Simulation summary

We ran PET-MAD-S 1.6 (machine-learned potential) on stishovite (SiO2) (No. 136) and found that its V/N is 7.8 Å³ per atom. When it is measured, the volume is 7.77 Å³/atom (diffraction).

We ran PBE+D3(BJ) on Zr substituting for Nb in NbWS3Se (P3m1) (1 in 4) and found that its density of states within about 0.4 eV of the Fermi energy is 0.367 states/eV per atom.

We ran PET-OMat-S (machine-learned potential) on Th2Cu (No. 140) and found that its elastic stiffness c44 is 24.77 GPa, its Poisson's ratio (Voigt–Reuss–Hill average) is 0.376, its longitudinal wave velocity of the polycrystalline aggregate is 2.797 km/s, its transverse elastic wave velocity in the polycrystal is 1.247 km/s and its Debye temperature (elastic) is 141.9 K.

We ran DFT (PBEsol) on ordered In0.2Ga0.6Al0.2P (No. 160) and found that its V/N is 21.2 Å³ per atom.

When LiB2C4 (No. 38) is calculated with PET-OMAD-S (machine-learned potential), the ΔHf is -0.04 eV per atom.

When a Zr_Ti center (next to 2 Ag, 4 Cu and 8 Ti) in Ti2AgCu (No. 99) (site fraction 1/16) is calculated with DFT (PBEsol), the length of lattice vector a is 3.171 Å, the cell length c is 6.092 Å, the average nearest-neighbor distance at the 14-coordinate dopant site is 2.925 Å and the relative change in volume per atom is 1.310 %.

We ran DFT (PBEsol) on AgGaSSe (Cc) and found that its length of lattice vector a is 8.188 Å, its unit cell dimension b is 8.208 Å, its cell length c is 6.745 Å, its calculated density is 5.269 g cm⁻³, its mean distance to the closest neighbouring atom is 2.383 Å and its interaxial angle β in the conventional cell is 126.6 degrees.

We ran DFT (PBE) on PtAsBr (P3m1) (remark: doubtful) and found that its density of states within about 0.2 eV of the Fermi energy is 0.105 states/eV per atom.

We ran DFT (PBEsol) on a (100) film of InSb (about 12 Å thick, with N for the outermost Sb) and found that its density of states within about 0.2 eV of the Fermi energy is 0.417 states/eV per atom.

We ran DFT (PBE) on a La_Hf center in monoclinic HfO2 (site fraction 1/8) and found that its net magnetic moment of the simulation cell (spin only) is 1 Bohr magnetons and its largest single-site spin moment (m_max) is 0.161 Bohr magnetons.

We ran DFT (PBE) on a (001) film of MoNi (about 11 Å thick ({001} on the underlying tetragonal axes), with Mn for the outermost Mo) and found that its vacuum work function is 3.90 eV.

When beta-ZnP2 (001) (11.2 Å thick film) is calculated with DFT-LDA, the calculated energy band gap is 0.32 eV. As measured, bulk ZnP2 (beta, monoclinic, P21/c) has a band gap of 1.6 eV (exciton optical spectroscopy).

We ran GFN1-xTB (tight binding) on wurtzite BAs (No. 186) and found that its V/N is 13.1 Å³ per atom. Experiment gives BAs (F-43m) a volume of 13.63 Å³/atom (diffraction).

When Ta2O5 (010) (No. 65) (19.5 Å thick film) is calculated with WC, the calculated energy band gap is 0.97 eV. Measurements on bulk Ta2O5 (Amm2) find a band gap of 4.0 eV (powder, diffuse reflectance).

When Sn substituting for Hf (next to 4 C and 2 N) in Hf4C3N (Pm-3m) (1 in 16) is calculated with DFT (PBEsol), the length of lattice vector a is 4.586 Å, the average nearest-neighbor distance at the 6-coordinate dopant site is 2.324 Å and the relative change in volume per atom is 0.583 %.

We ran PBE0 on AlAs (No. 119) (+1.5% biaxial strain in the (001) plane) and found that its calculated largest eigenvalue gap in the neighborhood of the Fermi level is 2.665 eV and its calculated energy gap between occupied and unoccupied states is 2.665 eV. When unstrained AlAs (zincblende, F-43m) is measured, the band gap is 2.15 eV (300 K, indirect, excitonic gap, photoluminescence).

We ran PBEsol+D3 on cuprite Cu2O (111) (9.9 Å thick film) and found that its calculated energy band gap is 0.62 eV. In experiments on bulk Cu2O (cuprite, Pn-3m), the band gap is 2.17 eV.

When ordered Cd0.5Zn0.5S0.5Se0.5 (11-20) (No. 160) (12.0 Å thick film) is calculated with r2SCAN+D3(BJ), the ionization potential (IP) is 5.91 eV.

We ran PET-MAD-S 1.6 (machine-learned potential) on AuPb4 (No. 68) and found that its Hill shear modulus is 7.51 GPa, its VRH-averaged elastic modulus E is 21.30 GPa, its Poisson's ratio (Voigt–Reuss–Hill average) is 0.417, its longitudinal wave velocity of the polycrystalline aggregate is 2.145 km/s, its transverse elastic wave velocity in the polycrystal is 0.808 km/s and its Debye temperature (elastic) is 88.23 K.

We ran DFT (PBEsol) on the (11-20) surface of GeSiC2 (R3m) (6.3 Å film) and found that its mean distance to the closest neighbouring atom is 1.693 Å, its film thickness t from the outermost nuclear positions is 5.132 Å and its smallest interatomic separation is 1.336 Å.

When a Si_P center (next to 4 Al) in In3Al3P2Sb4 (No. 156) (with 16.7% silicon) is calculated with DFT (PBE), the length of lattice vector a is 4.370 Å, the cell length c is 21.68 Å, the average nearest-neighbor distance at the 4-coordinate dopant site is 2.554 Å and the relative change in volume per atom is -0.004 %.

We ran PET-MAD-S 1.6 (machine-learned potential) on the (11-20) surface of Pb3Sn2S4Se (R3m) (6.4 Å film) and found that its surface energy is 0.48 J/m².

We ran DFT-LDA on Heusler MnCo2Si (110) (No. 225) (7.8 Å thick film) and found that its calculated energy band gap is 0.00 eV. When bulk MnCo2Si (full-Heusler, Fm-3m) is measured, the band gap is 0 eV (metallic, no gap).

When Sc2InN3 (No. 164) is calculated with DFT (PBEsol), the V/N is 11.6 Å³ per atom.